DFT results

hexagonal Cr6TaGe6 (#191)
functional: DFT-r2SCAN
mean density of states in a window of roughly ±0.4 eV centred on E_F: 0.810 states/eV per atom

tetragonal Zn2CoFeHf8 (#139)
functional: DFT-PBEsol
mean density of states in a window of roughly ±0.4 eV centred on E_F: 0.755 states/eV per atom
spin polarisation in the vicinity of the Fermi level: -4.95 %
shear modulus (VRH average): 59.66 GPa
isotropic Young's modulus in the Voigt–Reuss–Hill (VRH) scheme: 155.4 GPa
stiffness matrix element C11: 201.6 GPa
stiffness matrix element C12: 97.15 GPa

tetragonal Cu2La3O7 (#139)
functional: DFT-PBEsol
mean density of states in a window of roughly ±0.4 eV centred on E_F: 0.199 states/eV per atom
shear modulus (VRH average): 74.02 GPa
isotropic Young's modulus in the Voigt–Reuss–Hill (VRH) scheme: 194.5 GPa
stiffness matrix element C11: 292.8 GPa
stiffness matrix element C12: 102.8 GPa
stiffness matrix element C13: 125.7 GPa

trigonal Mo2CrVC2N2 (#164), same cell size and shape as TiCrMo2C2N2
functional: DFT-r2SCAN
mean density of states in a window of roughly ±0.4 eV centred on E_F: 0.410 states/eV per atom

hexagonal Cd12Gd3La (#187)
functional: DFT-PBEsol
mean density of states in a window of roughly ±0.4 eV centred on E_F: 0.991 states/eV per atom
spin polarisation in the vicinity of the Fermi level: -43.28 %
highest spin magnetic moment among all atomic sites: 7.098 μB

W4Te7S (Pm), -0.75% biaxial strain in the (001) plane
functional: optB88-vdW
mean density of states in a window of roughly ±0.4 eV centred on E_F: 0.261 states/eV per atom

rhombohedral In4SbAs3Si4S4 (#160)
functional: DFT (LDA)
mean density of states in a window of roughly ±0.4 eV centred on E_F: 0.081 states/eV per atom

monoclinic TiZrHfN3 (#11)
functional: DFT-PBEsol
mean density of states in a window of roughly ±0.4 eV centred on E_F: 0.343 states/eV per atom
total energy with respect to the P2/m-ordered phase: -3.815 meV per atom

hexagonal MnB2 (#191)
functional: DFT (LDA)
mean density of states in a window of roughly ±0.4 eV centred on E_F: 0.324 states/eV per atom
highest spin magnetic moment among all atomic sites: 1.922 μB
E_MAE (easy axis > 0): -0.033 meV per atom
MAE per unit volume (positive for easy-axis anisotropy): -0.738 MJ/m³
m_L (most magnetic element): 0.007 μB
experimental value: ordered moment = 2.6 μB (powder, for Mn, neutron diffraction)

triclinic WCuO4 (#2), +2.4% (001) biaxial strain, out-of-plane dimension fixed
functional: DFT-r2SCAN
mean density of states in a window of roughly ±0.4 eV centred on E_F: 0.368 states/eV per atom
strain energy per atom: 12.22 meV per atom
average in-plane normal stress (+ tensile, − compressive): 7.302 GPa

orthorhombic HfCrCN (#43)
functional: DFT-HSE06
mean density of states in a window of roughly ±0.4 eV centred on E_F: 0.097 states/eV per atom
spin polarisation in the vicinity of the Fermi level: 31.68 %
highest spin magnetic moment among all atomic sites: 2.610 μB

tetragonal Ga5Mn2Hf (#139), ↑↓↑↓ spin stacking of (110) planes
functional: DFT-r2SCAN
mean density of states in a window of roughly ±0.4 eV centred on E_F: 0.405 states/eV per atom
highest spin magnetic moment among all atomic sites: 3.416 μB
E − E_FM (FM-initialized reference): 142.8 meV per Mn atom

In5GaN3As3 (P3m1), at 10 GPa
functional: rev-vdW-DF2
mean density of states in a window of roughly ±0.4 eV centred on E_F: 0.280 states/eV per atom

rhombohedral CoIrZr2 (#166), [110]–[001] shear strain: +1.5%
functional: DFT-PBEsol
mean density of states in a window of roughly ±0.4 eV centred on E_F: 0.756 states/eV per atom
highest spin magnetic moment among all atomic sites: 1.127 μB
strain energy per atom: 0.699 meV per atom
τ: 0.861 GPa

orthorhombic PtIrRuMo3 (#38), ε_[001] = +1.2%, uniaxial
functional: DFT-PBEsol
mean density of states in a window of roughly ±0.4 eV centred on E_F: 0.781 states/eV per atom
σ_uniaxial (tensile > 0): 4.189 GPa

trigonal W2NbTa3C3 (#156), P3m1 chemical order, 0% hetero-pairs
functional: mBEEF
mean density of states in a window of roughly ±0.4 eV centred on E_F: 0.349 states/eV per atom

rhombohedral AuFe (#166), moments aligned ferromagnetically
functional: DFT-r2SCAN
mean density of states in a window of roughly ±0.4 eV centred on E_F: 0.819 states/eV per atom
spin polarisation in the vicinity of the Fermi level: -67.77 %
highest spin magnetic moment among all atomic sites: 3.120 μB
experimental value: AuFe (P4/mmm): ordered moment = 2.5 μB (film, for Fe)

monoclinic Lu2Br5 (#11), ε_[010] = -1.5%, uniaxial
functional: r2SCAN+SOC
remark: doubtful: the average over energy may be far from the value at the Fermi level itself, and can even change the other way
mean density of states in a window of roughly ±0.4 eV centred on E_F: 0.358 states/eV per atom

tetragonal ordered Ba1.5Sr0.5NiBiO6 (#115)
functional: v2-sregTM
mean density of states in a window of roughly ±0.4 eV centred on E_F: 0.228 states/eV per atom

trigonal Ni2Co9Fe (#156)
functional: DFT (LDA)
mean density of states in a window of roughly ±0.4 eV centred on E_F: 1.232 states/eV per atom
spin polarisation in the vicinity of the Fermi level: -26.31 %
highest spin magnetic moment among all atomic sites: 1.991 μB

rhombohedral Al12NiCu (#148), ε_[11-20] = -0.5%, uniaxial
functional: DFT-PBEsol
mean density of states in a window of roughly ±0.4 eV centred on E_F: 0.398 states/eV per atom
strain energy per atom: 0.153 meV per atom
σ_uniaxial (tensile > 0): -0.691 GPa

NbRe3S4Se4 (P-6m2)
functional: HSE06+D3(BJ)
mean density of states in a window of roughly ±0.4 eV centred on E_F: 0.443 states/eV per atom

rhombohedral Co9WTa2 (#160), +0.5% isotropic strain within the (10-10) plane
functional: DFT-PBEsol
mean density of states in a window of roughly ±0.4 eV centred on E_F: 0.984 states/eV per atom
strain energy per atom: 0.913 meV per atom
average in-plane normal stress (+ tensile, − compressive): 2.671 GPa

rhombohedral SnInAu2 (#160)
functional: DFT-PBEsol
remark: doubtful
mean density of states in a window of roughly ±0.4 eV centred on E_F: 0.375 states/eV per atom